Calculated properties

At the DFT-r2SCAN level, PtMn4 (I4/m) (remark: not the ground state; doubtful) shows an electronic DOS in a window of about ±0.4 eV centered on the Fermi energy of 1.387 states/eV per atom.
At the DFT-HSE06 level, LiYbAg2P2 (P-3m1) shows an electronic DOS in a window of about ±0.4 eV centered on the Fermi energy of 0.388 states/eV per atom.
In experiments on CuF2 (monoclinic distorted rutile, P21/c), the ordered moment is 0.75 μB (for Cu, neutron powder diffraction). According to DFT (LDA), rutile-type CuF2 (P4_2/mnm) (remark: doubtful: the run may have ended in a false, metastable or unconverged electronic or spin state) has an electronic DOS in a window of about ±0.4 eV centered on the Fermi energy of 0.874 states/eV per atom and a highest spin magnetic moment among all atomic sites of 0.000 Bohr magnetons.
At the DFT-r2SCAN level, MnAsTe2 (R-3m) ((1+1) SL) shows an electronic DOS in a window of about ±0.4 eV centered on the Fermi energy of 0.604 states/eV per atom, a spin polarisation of the electronic states near the Fermi level of -44.05 % and a highest spin magnetic moment among all atomic sites of 4.142 Bohr magnetons.
At the optB88-vdW level, CaPd2SiP (I4mm) shows an electronic DOS in a window of about ±0.4 eV centered on the Fermi energy of 0.438 states/eV per atom.
At the r²SCAN+SOC level, CaLaSe2 (P4/mmm) shows an electronic DOS in a window of about ±0.4 eV centered on the Fermi energy of 0.353 states/eV per atom.
At the DFT-HSE06 level, In3Ga3As2Sb4 (C222) ((2+2) SL) shows an electronic DOS in a window of about ±0.4 eV centered on the Fermi energy of 0.354 states/eV per atom.
At the HISS level, Sc4Au2ZnAl (R-3m) shows an electronic DOS in a window of about ±0.4 eV centered on the Fermi energy of 0.430 states/eV per atom.